Calculated properties

1. Sm3InS6 [Cmc21]: HSE06 (remark: 4f levels left out) calculated minimum vertical gap between the valence and conduction bands 3.07 eV, calculated fundamental gap including spin–orbit effects 2.99 eV
2. Bi2Zr2O7 [Fd-3m]: HSE06 calculated minimum vertical gap between the valence and conduction bands 4.03 eV, calculated fundamental gap including spin–orbit effects 3.45 eV [lab value: Bi2Zr2O7 (defect fluorite, Fm-3m): band gap 2.27 eV (powder, UV-Vis-NIR diffuse reflectance)]
3. Ca2Zr7O16 [R-3]: HSE06 calculated minimum vertical gap between the valence and conduction bands 5.62 eV
4. Ni3V2O8 [Cmce]: HSE06 calculated minimum vertical gap between the valence and conduction bands 4.15 eV, crystal density 4.85 g/cc, E_hull (compound itself excluded from the hull) -18 meV/atom [lab value: band gap 2.29 eV (Kagome staircase, single crystal, 300 K, optical absorption), density 4.86 g/cm³ (powder, X-ray density, X-ray and neutron diffraction)]
5. Mg2MnWO6 [R3]: PBE0 calculated minimum vertical gap between the valence and conduction bands 4.20 eV, crystal density 5.86 g/cc, E_hull (compound itself excluded from the hull) 16 meV/atom
6. spinel Dy2CdS4: HSE06 (remark: 4f levels left out) calculated minimum vertical gap between the valence and conduction bands 2.03 eV, calculated fundamental gap including spin–orbit effects 1.98 eV [lab value: band gap 2.5 eV (spinel, another study gives 1.20 eV), band gap 2.5 eV (spinel)]
7. RbNaS2O7 [P-1]: r2SCAN calculated minimum vertical gap between the valence and conduction bands 6.24 eV
8. Rb2LiSbCl6 [Fm-3m]: HSE06 calculated minimum vertical gap between the valence and conduction bands 4.19 eV, calculated fundamental gap including spin–orbit effects 3.51 eV
9. Mg2Ga2Te5 [P-3m1]: HSE06 calculated minimum vertical gap between the valence and conduction bands 0.77 eV
10. In3AlP4 [P-43m]: r²SCANh calculated minimum vertical gap between the valence and conduction bands 2.21 eV, crystal density 4.26 g/cc, E_hull (compound itself excluded from the hull) 10 meV/atom [lab value: In3AlP4 (alloy, P63mc): band gap 2.05 eV (nanostructure, 300 K, cathodoluminescence)]
11. Ba2ErBiO6 [C2/m]: HSE06 (remark: 4f levels left out) calculated minimum vertical gap between the valence and conduction bands 3.88 eV, calculated fundamental gap including spin–orbit effects 3.85 eV
12. Na2AgGdBr6 [C2]: HSE06 calculated minimum vertical gap between the valence and conduction bands 4.43 eV
13. Ca2ZnP2 [Cmc2_1]: HSE06 calculated minimum vertical gap between the valence and conduction bands 2.01 eV
14. Bi2P4O13 [C2/c]: HSE06 calculated minimum vertical gap between the valence and conduction bands 6.37 eV, calculated fundamental gap including spin–orbit effects 5.32 eV
15. Sn5O6 [P2_1/c]: HSE06 calculated minimum vertical gap between the valence and conduction bands 2.16 eV, calculated fundamental gap including spin–orbit effects 1.74 eV
16. Sr3Fe2O5 [Immm]: HSE06 calculated minimum vertical gap between the valence and conduction bands 2.31 eV
17. CdGa4As4S [R3m]: HSE06 calculated minimum vertical gap between the valence and conduction bands 1.33 eV, calculated fundamental gap including spin–orbit effects 1.21 eV
18. CaBi2Ta2O9 [Cmc21]: HSEsol calculated minimum vertical gap between the valence and conduction bands 4.20 eV, calculated fundamental gap including spin–orbit effects 4.03 eV, crystal density 8.76 g/cc, E_hull (compound itself excluded from the hull) -26 meV/atom
19. LuBi2O4I [P4/mmm]: HSE06 calculated minimum vertical gap between the valence and conduction bands 2.75 eV, calculated fundamental gap including spin–orbit effects 1.78 eV
20. Ba2SrV2O8 [R-3m]: r2SCAN calculated minimum vertical gap between the valence and conduction bands 4.34 eV
21. Cu2GaGePS3 [Cm]: r2SCAN calculated minimum vertical gap between the valence and conduction bands 0.83 eV
22. Sb4Te3Se3 [Cm]: HSE06 calculated minimum vertical gap between the valence and conduction bands 0.32 eV, calculated fundamental gap including spin–orbit effects 0.05 eV [lab value: Sb2Se1.5Te1.5 (alloy): optical gap 0.09 eV (optical properties)]
23. CuCdAlTe3 [C222_1]: HSE06 calculated minimum vertical gap between the valence and conduction bands 1.92 eV, calculated fundamental gap including spin–orbit effects 1.67 eV
24. RbTlSe3 [Cmc2_1]: r²SCANh calculated minimum vertical gap between the valence and conduction bands 1.36 eV, calculated fundamental gap including spin–orbit effects 1.32 eV, crystal density 5.41 g/cc, E_hull (compound itself excluded from the hull) 39 meV/atom